With CHGNet 0.3.0 (machine-learned potential), we obtain for CaCoNiP2 in I-4m2 (+3.6% uniaxial strain parallel to [001]) a volume of 14 Å3/atom. With PET-MAD-S 1.6 (machine-learned potential), we obtain for Zn2Cd2HgSe5 in P3m1 a frequency of the lowest Γ-point optical mode (negative values denote imaginary frequencies) of 14.09 cm^-1. With GGA-PBE, we obtain for Cu3Fe2Pt2 in I4/mmm a theoretical density of 12.48 g cm⁻³, an average nearest-neighbor distance of 2.573 angstrom, a cell parameter a of 2.751 angstrom, a length of lattice vector c of 24.34 angstrom and a mean bond length between the Cu site and its 12 nearest neighbours of 2.634 angstrom. With GGA-PBEsol, we obtain for Co2Ni3Si10 in R-3m (ε_biax = +1.6% in the (0001) plane) an ε_zz (z normal to the (0001) plane) of -1.032 %. Calculations on Sr2ZnMoO6 in Fm-3m with PET-MAD-S 1.6 (machine-learned potential) yield a volume of 12 Å3/atom. In the lab, Sr2ZnMoO6 (I4/m) shows a volume of 12.46 Å³/atom (diffraction). With GGA-PBEsol, we obtain for PbTe2Zn in R3m a volume of 36 Å3/atom. Calculations on Bi2CuNi3 in P-6m2 with AM05 yield a volume of 16 Å3/atom. With MACE-MPA-0 (machine-learned potential), we obtain for FeNiPdPt in Pmmm a volume of 14 Å3/atom. With GGA-PBEsol, we obtain for AlIn2N3 in P6_3mc a bulk modulus K of 152 GPa. Calculations on NNb in Fm-3m with GGA-PBEsol yield a volume of 11 Å3/atom. Measurements on NNb (Fm-3m) find a volume of 10.57 Å³/atom (diffraction). With DFT-LDA, we obtain for ScInAlN3 in P3m1 a m_e* of 0.52 mₑ. With GGA-PBE, we obtain for alpha-CsI3Pb in Pm-3m a theoretical lowest direct band-gap energy E_dir of 1.405 eV.